Simulation summary

compound & space group & theory & result & experimental value \\
\hline
TiRh6Ge & P4/mmm & r2SCAN meta-GGA & Re(ε) at 633 nm -1.1; optical dielectric constant (imaginary part, 633 nm) 48 & - \\
tetragonal TaRhPt$_2$ & I4/mmm & r2SCAN meta-GGA & ratio of absorption cross-section to particle volume for a small sphere suspended in water at wavelengths of 400 to 700 nm 6.9 μm²/μm³; ratio of absorption cross-section to particle volume for a small sphere suspended in water at wavelengths of 700 to 1350 nm 4.1 μm²/μm³ & - \\
hexagonal TaMnP & P-62m & r2SCAN meta-GGA & absolute value of the nuclear quadrupole coupling constant of manganese 8.75 MHz; highest Mn NQR frequency 2.43 MHz & - \\
hexagonal Hf$_3$Zr$_3$AlSb$_2$ & P-62m & r2SCAN meta-GGA & rigidity modulus 58.2 GPa; elastic modulus 150 GPa; transverse contraction ratio 0.29; mass density 9.12 g/cc; bulk modulus of elasticity 116 GPa; universal elastic anisotropy (A$_U$) 0.18 & - \\
triclinic C$_{15}$H$_5$BBr$_2$Cl$_4$F$_2$N$_2$O & P-1 & r²SCAN+rVV10 & absolute value of the nuclear quadrupole coupling constant of oxygen 11.4 MHz; highest O NQR frequency 3.05 MHz & - \\
TiNbCrMn & F-43m & r2SCAN meta-GGA & color coordinate L* 79; a* value 0.00; CIE b* 0.00; CIELAB chroma 1 & - \\
tetragonal Cu$_4$Au$_3$ & I4/mmm & r2SCAN meta-GGA & R(450 nm) 56 %; R(550 nm) 66 %; R(633 nm) 75 %; R(650 nm) 77 % & - \\
orthorhombic BaAg$_3$In$_3$ & Pmmn & r2SCAN meta-GGA & Ba 5p electron count per atom (filled states) 6.0; occupied Ba 5p band center relative to the Fermi level -13.83 eV; Ag 4d electron count per atom (filled states) 9.8; occupied Ag 4d band center relative to the Fermi level -5.06 eV; In 5s electron count per atom (filled states) 1.4; occupied In 5s band center relative to the Fermi level -5.32 eV & - \\
monoclinic TlMgTiBr$_6$ & Cc & r²SCAN+U+rVV10 shifted to the HSE06 gap & theoretical offset of the absorption onset above the band gap 0.18 eV; photon energy at which the direct absorption coefficient reaches 10 μm⁻¹ 3.95 eV; 589 nm absorption coefficient due to k-conserving transitions 0.00 per μm; maximum theoretical PV efficiency for a 0.5-micrometer-thick absorber (direct absorption only) 5.4 % & - \\
La3CoGa3 & C2/m & r2SCAN meta-GGA & mean Bader effective charge Q$_B$ of La 1.17 e; mean Bader effective charge Q$_B$ of Co -0.52 e; mean Bader effective charge Q$_B$ of Ga -1.00 e & - \\
tetragonal YCu$_2$AlGe & I4mm & r2SCAN meta-GGA & unscreened plasma energy of the conduction electrons 5.79 eV; smallest principal value of unscreened ħω_p 5.31 eV; lowest volume plasmon energy E$_p$ 14.71 eV; Q$_{LSP}$ (−ε′/ε″) at 633 nm 0.07; fraction of incident sunlight absorbed by an opaque specimen 43 %; luminous transmittance of a 10 nm thick film 34 % & - \\
tetragonal CaZrP & P4/nmm & r2SCAN meta-GGA & unscreened plasma energy of the conduction electrons 3.02 eV; smallest principal value of unscreened ħω_p 0.73 eV; lowest volume plasmon energy E$_p$ 15.89 eV; threshold photon energy ħω_ib for interband absorption 0.54 eV; fraction of incident sunlight absorbed by an opaque specimen 59 %; luminous transmittance of a 10 nm thick film 47 % & - \\
tetragonal ordered SrAu$_2$Sn$_{0.5}$Ge$_{1.5}$ & P-4m2 & r2SCAN meta-GGA & Au 5d electron count per atom (filled states) 9.6; occupied Au 5d band center relative to the Fermi level -5.04 eV; Sn 5s electron count per atom (filled states) 1.6; occupied Sn 5s band center relative to the Fermi level -7.34 eV; Sn 5p electron count per atom (filled states) 2.9; occupied Sn 5p band center relative to the Fermi level -3.28 eV & - \\
SrCa6Ag2 & C2/m & r2SCAN meta-GGA & nearest-neighbour Ca–Ag distance 3.12 Å; nearest-neighbour Sr–Ag distance 3.84 Å & - \\
CsCl-type zirconium cobalt & - & r2SCAN meta-GGA & d ln μ/d ln V of the magnetic moment μ 1.72; bulk modulus of elasticity 133 GPa & bulk modulus 140 GPa (polycrystal, 296 K, ultrasonic) \\
monoclinic Na$_5$AgSi$_2$S$_7$ & C2/c & r2SCAN meta-GGA & principal EFG component V$_{zz}$ at the Ag site 8.99 ×10²¹ V/m²; Ag quadrupolar asymmetry parameter η$_Q$ 0.12; principal EFG component V$_{zz}$ at the Si site 2.19 ×10²¹ V/m²; Si quadrupolar asymmetry parameter η$_Q$ 0.10 & - \\